PET-OMAD-S (machine-learned potential) run on ordered PbS0.75Se0.25 (R-3m), applied [1-100]–[0001] shear of +4.5% finished: E(ε) − E(0) = 7.157 meV atom⁻¹, shear stress = 1.902 GPa
DFT (PBEsol) run on ordered CdS0.5Se0.5 (R3m), (0001) plane strained biaxially by -2% (remark: without LO-TO splitting) finished: highest Γ-point phonon frequency = 271 cm⁻¹
PBE+U run on cobalt thallium gallium oxide Co4TlGaO7 (P6_3/mmc) finished: max. atomic spin moment ms = 2.690 Bohr magnetons
PBE+D3 run on cesium lead fluoride Cs2PbF6 (Fm-3m) finished: cell volume per atom = 21.9 A^3/atom
DFT (PBEsol) run on Ga3AlO6 (Cm), +0.8% biaxial strain in the (001) plane finished: cell volume per atom = 10.5 A^3/atom
PET-OMat-S (machine-learned potential) run on HfNb3N4 (Imm2) finished: minimum optical phonon frequency ω_min at the Γ point (imaginary modes negative) = 147.6 cm⁻¹
DFT (PBE) run on ordered Mg0.5Zn0.5Se (Cmmm) finished: minimum optical phonon frequency ω_min at the Γ point (imaginary modes negative) = 27.50 cm⁻¹
DFT (PBEsol) run on hexagonal nickel monoantimonide, (0001) plane strained biaxially by -1% finished: minimum optical phonon frequency ω_min at the Γ point (imaginary modes negative) = 141.6 cm⁻¹
HSE06+D3(BJ) run on LiMgSb (P4/nmm) finished: theoretical electronic band gap = 0.00 eV
DFT (PBEsol) run on cubic barium titanium oxide (Pm-3m) finished: bulk modulus B = 180 GPa; vs experiment: bulk modulus = 200 GPa (cubic perovskite)
DFT (LDA) run on Pt7NiGe2Si6 (Pm), -0.8% uniaxial strain along [100] finished: mean density of states in a window of roughly ±0.4 eV centred on EF = 0.261 states/eV per atom, E(ε) − E(0) = 0.631 meV atom⁻¹, uniaxial tensile stress (negative in compression) = -1.733 GPa
PW91 run on intermetallic NiCu3 (Pm-3m) finished: modulus of rigidity (Hill average) = 51.48 GPa, Young's modulus (Voigt–Reuss–Hill average) = 139.5 GPa, C11 = 185.9 GPa, C12 = 147.9 GPa, C44 = 97.72 GPa, Poisson's ratio (Hill) = 0.355
DFT (PBEsol) run on HfSnS2Te2, atomically thin sheet, +3% in-plane uniaxial strain perpendicular to the shortest lattice vector finished: unit-cell edge length a = 3.695 Å, unit cell dimension b = 6.999 Å, average nearest-neighbor distance = 2.643 Å, thickness between the outermost atoms = 3.237 Å, shortest center-to-vertex distance in the Te coordination polyhedron = 2.909 Å, longest center-to-vertex distance in the Te coordination polyhedron = 2.981 Å
PET-MAD-S 1.6+D3(BJ) (machine-learned potential) run on ordered GaTe0.25Se0.5S0.25 (R3m), under uniaxial strain of -1.5% in the [11-20] direction finished: cell volume per atom = 24.7 A^3/atom
DFT (PBEsol) run on intermetallic Ti3Sn (Fm-3m) finished: unit-cell edge length a = 6.517 Å, D_calc = 6.295 g/cm3, average nearest-neighbor distance = 2.822 Å; vs experiment: Ti3Sn (P63/mmc): density = 6 g/cm³
CHGNet 0.3.0 (machine-learned potential) run on NiCo3Si8 (Cmmm), +1.6% biaxial strain in the (010) plane finished: cell volume per atom = 13.0 A^3/atom
DFT (LDA) run on MnCoNi2 (F-43m), on the lattice of PdCoNi2 finished: mean density of states in a window of roughly ±0.2 eV centred on EF = 1.671 states/eV per atom, mean Fermi velocity ⟨vF⟩ = 1.322 10⁵ m/s, DOS spin polarization near EF = -55.80 %, max. atomic spin moment ms = 3.140 Bohr magnetons
DFT (r2SCAN) run on ordered ZnS0.5Se0.5 (P3m1), (11-20) plane strained biaxially by +1% finished: conduction-band effective mass = 0.16 mₑ
DFT (PBE) run on cubic barium tin oxide (Pm-3m) finished: theoretical electronic band gap = 0.48 eV; vs experiment: band gap = 3.2 eV (perovskite)
DFT (PBEsol) run on ordered In0.75Ga0.25Sb0.25As0.75 (Pmm2) finished: cell volume per atom = 28.3 A^3/atom
DFT (LDA) run on intermetallic MnNiAl (P6_3/mmc), under uniaxial strain of +1% in the [1-100] direction finished: net magnetic moment μ = 1.05 μB per atom
DFT (PBE) run on AlB2-type VB2 (P6/mmm) finished: bulk resistivity × MFP, basal plane = 7.802 10⁻¹⁶ Ω m², ρ0 × λ (∥ c) = 6.298 10⁻¹⁶ Ω m²
DFT (PBEsol) run on Ga3PAs2 (P3m1) finished: C33 = 154.2 GPa, C44 = 41.00 GPa, Poisson's ratio (Hill) = 0.241, empirical Vickers hardness estimate = 7.000 GPa, polycrystalline longitudinal sound velocity = 5.234 km/s, vt (polycrystal) = 3.058 km/s
DFT (LDA) run on aluminum indium gallium nitride AlIn2Ga3N6 (Cm), under uniaxial strain of +1.5% in the [100] direction finished: cell volume per atom = 12.4 A^3/atom
hybrid DFT (HSE06) run on cuprous fluoride (P6_3mc) finished: theoretical minimum direct energy gap = 2.328 eV
DFT (r2SCAN) run on ordered Na0.5Li0.5NbO3 (R3), under uniaxial strain of -1.6% in the [0001] direction finished: unit-cell edge length a = 5.351 Å, cell parameter along the c axis = 13.64 Å, D_calc = 4.591 g/cm3, average nearest-neighbor distance = 1.952 Å, shortest center-to-vertex distance in the Na coordination polyhedron = 2.275 Å, longest center-to-vertex distance in the Na coordination polyhedron = 2.477 Å
PBE0@PBE run on indium aluminum oxide InAlO3 (Cm), (001) plane strained biaxially by -2% finished: theoretical minimum direct energy gap = 4.360 eV
MS2 run on copper(II) tungstate (P-1) finished: max. atomic spin moment ms = 0.706 Bohr magnetons; vs experiment: ordered moment = 0.67 μB (for Cu)
revPBE run on w-boron nitride, (10-10) plane strained biaxially by -0.8% finished: E(ε) − E(0) = 2.517 meV atom⁻¹, mean in-plane stress σ∥ (positive = tensile) = -8.482 GPa
DFT (r2SCAN) run on matlockite-type BaFCl (P4/nmm) finished: theoretical minimum direct energy gap = 5.989 eV
DFT (LDA) run on anatase HfO2 (I41/amd), +1% biaxial strain in the (001) plane finished: conduction-band effective mass = 0.57 mₑ
DFT (r2SCAN) run on PbTiO2Se (P4/mmm), with the lattice vectors of PbTiO2S (remark: doubtful) finished: mean density of states in a window of roughly ±0.2 eV centred on EF = 0.054 states/eV per atom